Simulation summary

LaMn$_2$Ga$_2$ (I4/mmm) was studied in r²SCAN (remark: not the ground state), where its density equals 6.261 g/cm³, its mean distance to the nearest neighbour equals 2.743 Å, its lattice constant a equals 4.315 Å, its lattice constant c equals 11.06 Å and its mean distance from the Mn site to its 4 nearest neighbours equals 2.598 Å. Within HSE, WRhCu$_2$ (P4/mmm) is found to have a lowest optical phonon at the zone centre (negative if imaginary) of 108.0 cm⁻¹. Pb$_3$ZnS$_3$Te (R3m) was studied in BLYP (remark: doubtful: it relaxed to a cell whose proportions differ from the given one's by over 8%), where its computed smallest direct gap equals 1.263 eV. Within PBE0, SiN2 (Pa-3) (-1.2% biaxial strain in the (001) plane) is found to have a computed smallest direct gap of 8.133 eV. ZrRuRhGa (F-43m) ([110]–[001] shear strain: +3.38%) was studied in r²SCAN (remark: without LO-TO splitting), where its highest zone-center phonon frequency equals 223 cm⁻¹. Experiment gives CrSi2 (P6222) a volume of 12.02 Å³/atom (diffraction). hexagonal CrSi$_2$ was studied in GGA-PBEsol, where its volume equals 11.6 Å³ per atom. Ti$_3$Zn$_2$In (P4/mmm) was studied in SevenNet-0 (machine-learned potential), where its bulk modulus equals 106 GPa. Within HISS, Cd2SnSiAs4 (I-4) is found to have a computed band gap of 1.29 eV. Na$_2$ZrF$_6$ (P-31m) was studied in r2SCAN+D3(BJ) (remark: doubtful), where its hole mass (harmonic mean over directions) equals 8.016 m_e. MoPdGe (P-62m) was studied in HSE (remark: doubtful: it includes the strain energy of another functional's geometry), where its formation energy equals -0.16 eV per atom. Pt$_2$P$_3$N (P2$_1$) (-4.5% axial strain along [010] at fixed cross-section) was studied in r²SCAN (remark: without LO-TO splitting), where its highest zone-center phonon frequency equals 748 cm⁻¹. Within r2SCAN+rVV10, PbTi$_4$O$_9$ (C2) is found to have a formation energy of -3.03 eV per atom. Within r2SCAN+rVV10, CaPdAlSi2 (I-4m2) is found to have a volume of 17.4 Å³ per atom. NbWMo2 (P4/mmm) was studied in MACE-MPA-0 (machine-learned potential) (remark: without LO-TO splitting), where its highest zone-center phonon frequency equals 258 cm⁻¹. Pb$_4$SSe$_2$Te (R3m) (at 3 gigapascals) was studied in GFN1-xTB (tight binding) (remark: without LO-TO splitting), where its highest zone-center phonon frequency equals 275 cm⁻¹. MgCdSe$_2$ (R3m) was studied in GGA-PBEsol (remark: doubtful), where its lattice thermal conductivity along the c axis at 300 K equals 5.797 W/(m K).